{"formula": "ordered In0.5Ga0.5Se", "sg": "P63mc, hexagonal", "case": "(0001)-plane biaxial strain: -1.5%, cell clamped out of plane", "xc": "PET-OMat-S+D3(BJ) (machine-learned potential)", "lowest optical phonon at the zone centre (negative if imaginary) [cm⁻¹]": 19.42}
{"formula": "KLaRu2Se6", "sg": "P4/mmm", "xc": "MACE-MPA-0 (machine-learned potential)", "bulk modulus [GPa]": 66}
{"formula": "spinel Sc2MnSe4", "xc": "DFT-PBEsol", "remark": "doubtful: it includes the strain energy of another functional's geometry", "formation energy [eV/atom]": -1.29}
{"formula": "PdNi3SiGe3", "sg": "Pm, monoclinic", "case": "[100] axis strained uniaxially by +2.4%", "xc": "DFT (LDA)", "longest distance from Ni to its first shell of neighbours [Å]": 2.872, "mean transverse strain [%]": -0.895}
{"formula": "tetragonal WO3", "sg": "P4/nmm, tetragonal", "case": "(110)-plane biaxial strain: -3%", "xc": "DFT-PBEsol", "energy relative to the unstrained cell [meV/atom]": 45.84, "mean in-plane stress, positive in tension [GPa]": -19.42}
{"formula": "MgCd2S2Se", "sg": "P3m1, trigonal", "case": "(11-20)-plane biaxial strain: -1.6%", "xc": "MACE-MPA-0 (machine-learned potential)", "lowest optical phonon at the zone centre (negative if imaginary) [cm⁻¹]": 27.97}
{"formula": "Al3AsSb2", "sg": "P3m1, trigonal", "case": "(11-20)-plane biaxial strain: -1.5%", "xc": "LDA (VWN)", "theoretical band gap [eV]": 0.19}
{"formula": "rutile-type SiO2", "xc": "DFT-PBE", "theoretical smallest direct gap [eV]": 5.081, "measured": "optical gap = 8.75 eV (single crystal, 290 K, optical absorption threshold)"}